First-principles data

MnP$_2$ [Pnnm]
functional: DFT-r2SCAN
volume: 13.6 Å³/atom

Hg$_3$BO$_3$F [R3m]
functional: r²SCAN+rVV10
volume: 13.6 Å³/atom

IrMoB [P$\bar{6}$2m]
functional: DFT-PBE
volume: 12.1 Å³/atom

CsSbS$_2$ [C2/c]
functional: r²SCAN+rVV10
volume: 35.5 Å³/atom
experimental value: CsSbS2 (P21/c): volume = 32.64 Å³/atom (diffraction)

Hf₃UC₄ [I4/mmm]
functional: DFT-r2SCAN
volume: 13.2 Å³/atom

KSrAu2Sb2 [P-3m1]
functional: r²SCAN+rVV10
volume: 29.8 Å³/atom

UGa$_2$O$_6$ [P$\bar{3}$1m]
functional: DFT-r2SCAN
volume: 11.2 Å³/atom

RuVSi [Pnma]
functional: DFT-PBE
volume: 13.7 Å³/atom

Mo$_2$PbO$_6$ [P4/mmm]
functional: DFT-r2SCAN
volume: 13.1 Å³/atom

NaMg(HCO2)3 [P213]
functional: DFT-r2SCAN
volume: 13.1 Å³/atom

Hg$_3$Li [Fm$\bar{3}$m]
functional: DFT-r2SCAN
volume: 21.9 Å³/atom

CrSc$_6$O$_{12}$ [R$\bar{3}$]
functional: DFT-r2SCAN
volume: 10.9 Å³/atom